First-principles data

tetragonal La2Mn2O3S2 [I4/mmm] by hybrid DFT (HSE06) (remark: without LO-TO splitting) → ω_max(Γ) 502 cm^-1
tetragonal ZrNb5C6 [P4/mmm] by DFT (PBEsol) (remark: without LO-TO splitting) → ω_max(Γ) 635 cm^-1
Pt2AuAl [P4/mmm] by EAM (force field) (remark: without LO-TO splitting) → ω_max(Γ) 259 cm^-1
rhombohedral Al4BAs3Sb2 [R3m] by PET-OMat-S (machine-learned potential) (remark: without LO-TO splitting) → ω_max(Γ) 593 cm^-1
FePd2Cu [P4/mmm], +0.75% uniaxial strain along [001] by DFT (r2SCAN) (remark: without LO-TO splitting) → ω_max(Γ) 252 cm^-1
MgAuZn2Se4 [I-42m], +2.4% biaxial strain in the (001) plane by hybrid DFT (HSE06) (remark: without LO-TO splitting) → ω_max(Γ) 264 cm^-1
Ir4Ga4AlB [C2/m] by PET-OMAD-S (machine-learned potential) (remark: without LO-TO splitting) → ω_max(Γ) 718 cm^-1
orthorhombic Ru2Cu2Co [Immm], lattice fixed to that of Ru2Rh2Co by DFT (PBEsol) (remark: without LO-TO splitting) → ω_max(Γ) 230 cm^-1
orthorhombic La2RhNi2 [Immm] by DFT (PBEsol) (remark: without LO-TO splitting) → ω_max(Γ) 229 cm^-1
tetragonal ordered Sr0.75Ca0.25Br2 [I4/mmm], uniaxially strained by -1.5% along [001] by hybrid DFT (HSE06) (remark: without LO-TO splitting) → ω_max(Γ) 152 cm^-1
tetragonal Ba2CoAuN [P4/mmm], P = 3 GPa by hybrid DFT (HSE06) (remark: without LO-TO splitting) → ω_max(Γ) 806 cm^-1
rhombohedral InGa5Sb6 [R3], (0001)-plane biaxial strain: +2%, cell clamped out of plane by DFT (PBEsol) (remark: without LO-TO splitting) → ω_max(Γ) 204 cm^-1
rhombohedral TiNiSi4 [R-3m], uniaxially strained by +0.75% along [11-20] by DFT (PBEsol) (remark: without LO-TO splitting) → ω_max(Γ) 417 cm^-1
GeTi3C3Sn [Amm2] by DFT (r2SCAN) (remark: without LO-TO splitting) → ω_max(Γ) 611 cm^-1
Pd2InAl [Fm-3m] by DFT (PBEsol) (remark: without LO-TO splitting) → ω_max(Γ) 214 cm^-1
orthorhombic ordered LaP0.75Sb0.25 [Cmmm], lattice fixed to that of Y4P3Sb by DFT (r2SCAN) (remark: without LO-TO splitting) → ω_max(Γ) 309 cm^-1
ringwoodite (Mg2SiO4), uniaxially strained by -1.5% along [111] by DFT (r2SCAN) (remark: without LO-TO splitting) → ω_max(Γ) 846 cm^-1; vs experiment: unstrained Mg2SiO4 (spinel, Fd-3m): highest zone-centre phonon = 837 cm⁻¹ (powder, micro-Raman)
orthorhombic YPd [Cmcm], uniaxially strained by +1.2% along [010] by DFT (PBEsol) (remark: without LO-TO splitting) → ω_max(Γ) 167 cm^-1
kotulskite (PdTe), uniaxially strained by +2.4% along [1-100] by hybrid DFT (HSE06) (remark: without LO-TO splitting) → ω_max(Γ) 183 cm^-1
orthorhombic Fe2NiPd [Cmmm], lattice fixed to that of Fe2PtPd by hybrid DFT (HSE06) (remark: without LO-TO splitting) → ω_max(Γ) 225 cm^-1
tetragonal WRh2Al [P4/mmm] by hybrid DFT (HSE06) (remark: without LO-TO splitting) → ω_max(Γ) 356 cm^-1
Pb3CdS2Se2 [R-3m] by DFT (r2SCAN) (remark: without LO-TO splitting) → ω_max(Γ) 238 cm^-1
hexagonal Co4PtNi [P6/mmm], P = 9 GPa by DFT (PBEsol) (remark: without LO-TO splitting) → ω_max(Γ) 316 cm^-1
tetragonal AgCuBi [I4mm], lattice fixed to that of AgCuIn by DFT (r2SCAN) (remark: doubtful: it relaxed to a cell whose proportions differ from the given one's by over 8%; without LO-TO splitting) → ω_max(Γ) 184 cm^-1
trigonal PdCd2 [P-3m1] by DFT (PBEsol) (remark: without LO-TO splitting) → ω_max(Γ) 177 cm^-1
BaSrAg4Ge2Si2 [Amm2], +4.5% biaxial strain in the (001) plane, other dimensions held by DFT (PBEsol) (remark: without LO-TO splitting) → ω_max(Γ) 273 cm^-1
Ba2N2Te [C2/m] by MACE-MPA-0 (machine-learned potential) (remark: without LO-TO splitting) → ω_max(Γ) 1486 cm^-1
orthorhombic ordered Sn0.125Ge0.125Si0.75 [Pmm2], P = 2 GPa by hybrid DFT (HSE06) (remark: without LO-TO splitting) → ω_max(Γ) 506 cm^-1
Ga2NAs [P-4m2] by DFT (r2SCAN) (remark: without LO-TO splitting) → ω_max(Γ) 519 cm^-1
ZnHg4SSe4 [Imm2], on the lattice of ZnCd4SSe4 by PET-MAD-S 1.6 (machine-learned potential) (remark: without LO-TO splitting) → ω_max(Γ) 257 cm^-1
trigonal ordered Ge0.25Si0.75 [P3m1], P = 8 GPa by DFT (PBEsol) (remark: without LO-TO splitting) → ω_max(Γ) 534 cm^-1; vs experiment: Ge0.25Si0.75 (diamond-type random alloy, Fd-3m): highest zone-centre phonon = 502 cm⁻¹ (film, 300 K, Raman scattering)
orthorhombic MnCo [Pmma] by hybrid DFT (HSE06) (remark: without LO-TO splitting) → ω_max(Γ) 324 cm^-1